Compound & Space group & System & Functional & Remark & Result & experimental value \\
\hline
Ag$_2$CdGeTe$_4$ & I-4 & light: sun, lifetime: 1, gap: HSE06, bands: hse06 & AMSET (on HSE06's bands) & - & μ$_n$ in the cell 1980.0 cm²/(V s); hole mobility (μ$_h$) of the cell's absorber 130.3 cm²/(V s) & - \\
Sc3Se4 & Cmmm & - & DFT-r2SCAN & - & magnetic moment 0.00 Bohr magnetons per atom & - \\
(310) Ti$_3$Ge surface & I-4 & - & DFT-r2SCAN & - & surface formation energy 1.91 J m⁻² & - \\
chalcopyrite CaGeN$_2$ & - & - & r²SCANh & - & formation energy -0.80 eV atom⁻¹ & - \\
K$_3$HP$_2$O$_6$F$_2$ & Cc & - & DFT-HSE06 & - & calculated minimum direct energy gap 7.03 eV & - \\
SbP$_3$O$_9$ & Cc & - & diffusion Monte Carlo on cohesion (with LDA's fixed nodes) & - & diffusion Monte Carlo cohesive energy 5.02 eV atom⁻¹ & - \\
SrPr2Si2S8 & Cc & - & DFT-r2SCAN & 4f moments left out & magnetic moment 0.00 Bohr magnetons per atom & - \\
Dy$_2$Mo$_2$O$_7$ pyrochlore & - & j: 0.1, double counting: following, bands: pbesol, kelvin: 600 & PBEsol+DMFT at 600 K with J = 0.1 eV, paramagnetic & 4f levels left out; 4f moments left out & DMFT gap in the paramagnetic phase 0.0 eV; DMFT mass renormalization 1.84; γ$_{DMFT}$ per f.u. 51.2 mJ/(mol K²); DMFT long-time local moment along one axis in the paramagnetic state, maximum over sites 0.76 μB; largest DMFT instantaneous on-site magnetic moment (z component) 1.64 μB & Dy2Mo2O7 (Fd-3m): band gap 0.17 eV (single crystal, 10 K, optical conductivity) \\